DFT (LDA) predicts that TiFe4In (F-43m) (remark: doubtful) has an electronic density of states near the Fermi level (within about 0.2 eV) of 0.783 states/eV per atom, a spin polarization around the Fermi energy of -8.52 %, an isotropic shear modulus μ (Hill approximation) of 93.14 GPa, a Young's modulus (Voigt–Reuss–Hill average) of 242.7 GPa, a second-order elastic constant C11 of 313.4 GPa and a second-order elastic constant C12 of 150.7 GPa.

rSCAN predicts that Ti3VAl2N2 (P-6m2) (remark: doubtful: it includes the strain energy of another functional's geometry) has a ΔEf of -1.2 eV atom⁻¹.

Experiment gives unstrained CrB2 (hexagonal C32 (AlB2-type), P6/mmm) an ordered moment of 0.5 μB (single crystal, for Cr, neutron scattering). AM05 predicts that AlB2-type CrB2 ((0001)-plane biaxial strain: -1%) has an electronic density of states near the Fermi level (within about 0.2 eV) of 0.841 states/eV per atom, a Fermi-surface average of vF of 2.950 10⁵ m/s and a largest local magnetic moment (spin contribution) of 0.039 Bohr magnetons.

DFT-r2SCAN gives Ag3Ru4 (R-3m) an electronic density of states near the Fermi level (within about 0.2 eV) of 0.927 states/eV per atom.

r²SCAN+rVV10 gives Mg2CdCl6 (C2/m) a reciprocal of the direction-averaged inverse hole effective mass of 2.534 mₑ.

mBEEF predicts that Fe3Ge (Pm-3n) has a calculated bandgap energy of 0.0 eV.

DFT-r2SCAN predicts that PbAl2SnO6 (P4/mmm) has a ΔEf of -2.1 eV atom⁻¹.

PET-OMAD-S (machine-learned potential) predicts that ZrAgAl (P-62m) (in the unit cell of ZrPtAl) has a second-order elastic constant C11 of 183.1 GPa, a second-order elastic constant C12 of 99.20 GPa, a second-order elastic constant C13 of 157.2 GPa, a second-order elastic constant C33 of 123.5 GPa and a second-order elastic constant C44 of 84.89 GPa.